PBEsol predicts that tetragonal Nb-Mn-Ru compound Nb5Mn4Ru (No. 123) has a reflectance at 589 nm of 67.18 %, a refractive index at 193 nm of 0.816 and an extinction coefficient at 193 nm of 2.962.

r2SCAN+D3(BJ) predicts that tetragonal Lu5 S1 Se4 (No. 139) has a formation energy of -1.89 eV/atom.

PBEsol+U gives Zn4TeSSe2 (Cm) (+2.4% uniaxial strain along [010]) a computed smallest direct gap of 1.165 eV.

WC gives NaLi2CrF6 (R-3) (on the lattice of NaLi2MoF6) a net magnetic moment of 0.30 μB/atom.

v2-sregTM gives tetragonal barium magnesium fluoride Ba2MgF6 (No. 139) (strained +2.25% in shear between [001] and [100]) a computed smallest direct gap of 7.046 eV.

PBEsol gives tetragonal lithium manganese chloride Li2MnCl4 (No. 121) (under biaxial strain of +2.4% in the (001) plane, other dimensions fixed) a mean distance to the nearest neighbour of 2.350 Å, a shortest distance from Li to its first shell of neighbours of 2.389 Å and a longest distance from Li to its first shell of neighbours of 2.389 Å.

PET-OMat-S (machine-learned potential) gives Mn3Co2Ni7 (Pmmm) (-1.5% uniaxial strain along [100]) an energy relative to the unstrained cell of 0.886 meV/atom and a uniaxial stress, positive in tension of -1.646 GPa.

HSE06 gives SiO2 (P6222) (-1.2% uniaxial strain along [0001]) a volume of 13.6 Å³/atom. In the lab, unstrained SiO2 (P6222) shows a volume of 13.23 Å³/atom (diffraction).